Computed values

Calculations on InGaP2 (Cm, No. 8) (under 2 GPa) with HSE06@PBE yield a calculated smallest direct gap of 2.053 eV. Measurements on Ga0.5In0.5P (alloy, F-43m) at ambient pressure find a band gap of 1.9 eV (298 K, direct, disordered, lattice-matched to GaAs, spectroscopic ellipsometry).
With r2SCAN meta-GGA, we obtain for Cu2Se (Pn-3m, No. 224) a calculated smallest direct gap of 1.915 eV. When Cu2Se (fluorite, Fm-3m) is measured, the band gap is 1.2 eV (300 K, direct, uncertain).
With HSE06@PBE, we obtain for Mo4S3Se2Te3 (Pm, No. 6) ((001) biaxial strain, ε∥ = +3%, ε⊥ = 0) a calculated smallest direct gap of 1.407 eV.
Calculations on YScTaNbO8 (P2, No. 3) with DFT (PBEsol) yield a calculated smallest direct gap of 3.894 eV.
Calculations on O3-NaCoO2 (R-3m, No. 166) (under 20 GPa) with GW (G0W0 from PBE) yield a calculated smallest direct gap of 2.221 eV.
Calculations on 2H-MoTe2 (P63/mmc) (at 1 GPa) with optB88-vdW yield a calculated smallest direct gap of 1.017 eV. Measurements on MoTe2 (P63/mmc) find a smallest direct gap of 1.06 eV (roughly, as the A exciton's energy, at an unstated temperature, by spectroscopic ellipsometry, on exfoliated multilayer flakes).
With rev-vdW-DF2, we obtain for B2O3 (R-3c, No. 167) (+2% isotropic strain within the (0001) plane) a calculated smallest direct gap of 4.831 eV.
Calculations on Ge5Si (Imm2, No. 44) (-0.75% isotropic strain within the (001) plane) with DFT (PBEsol) yield a calculated smallest direct gap of 0.517 eV.